Simulation summary

| formula | space group | system | method | remark | result | measured |
|---|---|---|---|---|---|---|
| trigonal Mg$_4$CdZnO$_6$ | P$\bar{3}$m1, #164 | - | HSE06 | - | formation energy per atom -2.28 eV atom⁻¹ | - |
| tetragonal Mg$_5$Ni | P4/mmm, #123 | - | TPSS | doubtful: it includes the strain energy of another functional's geometry | formation energy per atom -0.02 eV atom⁻¹ | - |
| AlPS4 | I-4 | +0.5% biaxial strain in the (001) plane | r2SCAN | - | average volume per atom 22.8 Å³/atom | unstrained AlPS4 (P222): volume 23.99 Å³/atom (diffraction) |
| tetragonal AgGaS$_2$ | - | -1.5% biaxial strain in the (001) plane | PBEsol | - | computed band-gap energy 0.94 eV | unstrained AgGaS2 (I-42d): band gap 2.6 eV |
| triclinic Al$_2$SeSCl$_2$ | P$\bar{1}$, #2 | - | vdW-DF-cx | - | computed band-gap energy 3.72 eV | - |
| rhombohedral Cd$_3$Zn$_2$S$_4$Se | R3m, #160 | - | r2SCAN | - | formation energy per atom -0.84 eV atom⁻¹ | - |
| monoclinic Pb$_2$Sn$_2$Se$_2$STe | Cm, #8 | +3% biaxial strain in the (001) plane, other dimensions held | optB86b-vdW | - | computed band-gap energy 0.50 eV | - |
| Zr5Mo | C2/m | +2.4% biaxial strain in the (001) plane | optB88-vdW | - | density of electronic states g(E) within roughly 0.2 eV on either side of the Fermi level 1.407 states/eV per atom | - |
| Ba2Rh2Zn | R-3m | -2.4% biaxial strain in the (0001) plane, other dimensions held | PET-OMat-S (machine-learned potential) | - | lowest zone-center optical phonon frequency (negative if imaginary) 30.94 cm⁻¹ | - |
| tetragonal KCdCl$_2$Br | P4/mmm, #123 | - | LDA | - | formation energy per atom -1.53 eV atom⁻¹ | - |
| Zr2Zn2Ag2InAl | P-4m2 | - | optB88-vdW | doubtful: it includes the strain energy of another functional's geometry | formation energy per atom -0.15 eV atom⁻¹ | - |
| Li2TiF6 | Fm-3m | - | HSE06 | - | strong-absorption onset (α = 10 μm⁻¹) 7.401 eV; optical reflectance for 589 nm light 3.614 %; refractive index at 589 nm 1.470; absorption index k at 589 nm 0.000; refractive index at 193 nm 1.692; absorption index k at 193 nm 0.000 | - |
| hexagonal MgPd$_2$Zn$_3$ | P6/mmm, #191 | - | r2SCAN+SOC | - | average volume per atom 16.0 Å³/atom | - |
| Al2In2PAs3 | C2/m | +3.6% biaxial strain in the (001) plane | CHGNet 0.3.0 (machine-learned potential) | - | lowest zone-center optical phonon frequency (negative if imaginary) -234.7 cm⁻¹ | - |
| La2CN2O2 | P-3m1 | - | HSE06 | - | computed E$_g$ (direct) 5.134 eV | - |
| monoclinic ZrTiSb$_2$O | C2/m, #12 | - | r2SCAN | - | density 6.126 g/cm3; mean distance to the closest neighbouring atom 2.290 Å; lattice parameter along the a axis 11.45 Å; unit-cell parameter b 5.696 Å; length of lattice vector c 8.287 Å; ∠(a, c) of the conventional cell 126.9 deg | - |